First-principles data

Task: estimate the r²SCAN+D3(BJ) result for a neutral Cu-on-S antisite defect (Cu$_\text{S}$) in CuS$_2$ (space group R$\bar{3}$m, #166) (24-atom supercell).
Answer: D(E) averaged from about 0.4 eV below to about 0.4 eV above E$_F$ 0.383 states/eV per atom

Q: What does GGA-PBEsol give for the (100) face of YPt$_3$As (space group I4mm, #107) (film thickness 8.0 Å)?
A: The D(E) averaged from about 0.2 eV below to about 0.2 eV above E$_F$ is 0.626 states/eV per atom.

Task: estimate the PET-OMat-S (machine-learned potential) result for the (001) surface of Tl2RuCl2Br4 (space group C2/m) (5.8 Å film).
Answer: surface energy σ 0.02 J m-2

Q: What does WC give for the (100) surface of BaPt2Al2 (space group I4/mmm) (8.5 Å film) (remark: doubtful)?
A: The D(E) averaged from about 0.2 eV below to about 0.2 eV above E$_F$ is 0.490 states/eV per atom.

Task: estimate the r²SCAN+rVV10 result for a S substitutional (S$_\text{B}$) (7-fold site) in alpha-B (space group R$\bar{3}$m, #166) (with 8.33% sulfur).
Answer: net spin magnetic moment per cell 1 Bohr magnetons and largest local spin magnetic moment μ$_{spin}$ 0.319 Bohr magnetons

Q: What does r²SCAN give for TiVS$_2$ (space group P$\bar{3}$1m, #162)?
A: The crystallographic density D$_x$ is 4.799 g cm⁻³, the ⟨d$_{NN}$⟩ is 2.425 angstrom, the lattice parameter a is 5.607 angstrom, the lattice constant c is 6.212 angstrom, the average distance from Ti to its 6 nearest neighbors is 2.433 angstrom and the average distance from V to its 6 nearest neighbors is 2.427 angstrom.

Q: What does r²SCAN give for Ba2AgGa3 (space group Fmmm)?
A: The lattice parameter a is 9.083 angstrom, the length of lattice vector b is 9.806 angstrom and the lattice constant c is 15.76 angstrom.

Q: What does SG4 give for Ba$_5$SrTa$_2$N$_6$ (space group Amm2, #38) (remark: doubtful: it includes the strain energy of another functional's geometry)?
A: The enthalpy of mixing ΔH$_{mix}$ from the Cmcm end members Sr$_3$TaN$_3$ and Ba$_3$TaN$_3$ is 11.31 meV per atom.

Task: estimate the r²SCAN result for Sr$_3$Cu$_2$Ge$_3$ (space group Cmcm, #63).
Answer: lattice parameter a 4.263 angstrom, length of lattice vector b 11.53 angstrom and lattice constant c 16.02 angstrom

Q: What does SevenNet-l3i5 (machine-learned potential) give for Rb$_2$OsCl$_4$Br$_2$ (space group I4/mmm, #139)?
A: The isotropic shear modulus μ (Hill approximation) is 3.91 GPa, the modulus of elasticity (Hill average) is 10.34 GPa, the stiffness matrix element C11 is 16.02 GPa, the stiffness matrix element C12 is 5.91 GPa, the stiffness matrix element C13 is 7.86 GPa and the stiffness matrix element C33 is 12.78 GPa.

Task: estimate the GGA-PBEsol result for PdAu$_3$Sn$_6$ (space group P2$_1$/c, #14).
Answer: bulk modulus 78 GPa

Q: What does r²SCAN give for Cd on the In site (Cd$_\text{In}$) (12-fold site) in LaMnIn$_5$ (space group P4/mmm, #123) (1 in every 20 substituted) (remark: doubtful)?
A: The energy of substitution is 0.18 eV.

Task: estimate the MACE-MPA-0 (machine-learned potential) result for the (11$\bar{2}$0) face of SrRh$_2$O$_6$ (space group P$\bar{3}$1m, #162) (film thickness 10.4 Å).
Answer: surface energy σ 0.70 J m-2

Task: estimate the GGA-PBEsol result for the (100) face of BaRuZnP (space group P4/nmm, #129) (film thickness 5.9 Å).
Answer: D(E) averaged from about 0.2 eV below to about 0.2 eV above E$_F$ 0.645 states/eV per atom

Q: What does mBEEF give for a neutral vacancy on the Ir sublattice (v$_\text{Ir}$) (site 2 of 4) in V$_2$Ir$_9$Ni (space group P4/mmm, #123) (48-atom supercell)?
A: The D(E) averaged from about 0.4 eV below to about 0.4 eV above E$_F$ is 0.874 states/eV per atom.

Q: What does vdW-DF-cx give for Mg$_3$Ta$_2$TiOs$_6$ (space group Cmmm, #65)?
A: The E$_f$ is -0.14 eV atom⁻¹.

Q: What does r²SCAN give for rock-salt SrS (space group Fm$\bar{3}$m, #225)?
A: The bulk modulus is 52 GPa.
Experiment gives SrS (Fm-3m) a bulk modulus of 58 GPa (powder).

Q: What does r²SCAN give for Ru on the Ti site (Ru$_\text{Ti}$) in Heusler TiCo$_2$Al (space group Fm$\bar{3}$m, #225) (1 in every 8 substituted)?
A: The D(E) averaged from about 0.4 eV below to about 0.4 eV above E$_F$ is 0.305 states/eV per atom, the spin polarization near the Fermi level is 82.61 %, the net spin magnetic moment per cell is 12 Bohr magnetons and the largest local spin magnetic moment μ$_{spin}$ is 1.423 Bohr magnetons.

Q: What does HSE12s give for AlB$_2$PAs$_2$ (space group Imm2, #44)?
A: The mean atomic volume is 15.6 Å3/atom.

Q: What does HSE give for the (001) face of Cs$_4$RuO$_4$ (space group I4/m, #87) (film thickness 5.9 Å) (remark: not the ground state)?
A: The valence band maximum below the vacuum level is 2.70 eV.

Task: estimate the N12-SX result for the (010) surface of Bi3PS3 (space group P21/m) (8.1 Å film).
Answer: calculated lowest direct bandgap 1.248 eV

Q: What does r²SCAN give for the (100) face of ZrRhPdAl (space group I$\bar{4}$m2, #119) (film thickness 6.2 Å)?
A: The calculated energy gap is 0.00 eV.

Task: estimate the HSE result for Nb on the Sc site (Nb$_\text{Sc}$) (site 3 of 3) in YSc$_3$Cu$_4$ (space group P4/mmm, #123) (1 in every 12 substituted).
Answer: energy of substitution 1.36 eV

Task: estimate the PET-OMat-S (machine-learned potential) result for Ba substituting for Sr in SrTa3O6 (space group R3m) (1 in 5).
Answer: energy of substitution 0.44 eV

Task: estimate the GGA-PBEsol result for Mn$_5$FeCo$_6$ (space group Cmmm, #65).
Answer: bulk modulus 225 GPa

Task: estimate the r²SCAN result for the (101) face of Mg$_3$Ge$_2$ (space group P4$_3$2$_1$2, #96) (film thickness 9.9 Å).
Answer: WF 3.90 eV

Q: What does GGA-PBEsol give for hexagonal VSi$_2$?
A: The mean atomic volume is 12.5 Å3/atom.
As measured, it has a volume of 12.82 Å³/atom (diffraction).

Q: What does HSE give for the (010) face of InAu$_2$SnBi (space group C2/m, #12) (film thickness 6.7 Å) (remark: doubtful)?
A: The D(E) averaged from about 0.2 eV below to about 0.2 eV above E$_F$ is 0.295 states/eV per atom.

Q: What does PET-OMat-S+D3(BJ) (machine-learned potential) give for a neutral vacancy on the Sn sublattice (V$_\text{Sn}$) (site 2 of 2) in ZrTiSn$_2$Se$_8$ (space group P3m1, #156) (relative to the pure elements, supercell of 48 atoms)?
A: The energy of formation is 4.30 eV.

Q: What does SevenNet-0 (machine-learned potential) give for a neutral native N interstitial (N$_\text{i}$) in Y$_3$Sc$_2$InN$_6$ (space group P$\bar{3}$m1, #164) (relative to the pure elements, supercell of 36 atoms)?
A: The energy of formation is 2.15 eV.

Task: estimate the r²SCAN+D3(BJ)-ATM result for a sheet of Pt3PdSe8 (space group R-3m) (2 layers).
Answer: electron affinity (EA) 5.05 eV

Q: What does GGA-PBEsol give for a neutral Mo-on-Ga antisite defect (Mo$_\text{Ga}$) in MoCoGa (space group I4mm, #107) (27-atom supercell)?
A: The D(E) averaged from about 0.4 eV below to about 0.4 eV above E$_F$ is 0.735 states/eV per atom, the spin polarization near the Fermi level is 7.16 % and the largest local spin magnetic moment μ$_{spin}$ is 0.491 Bohr magnetons.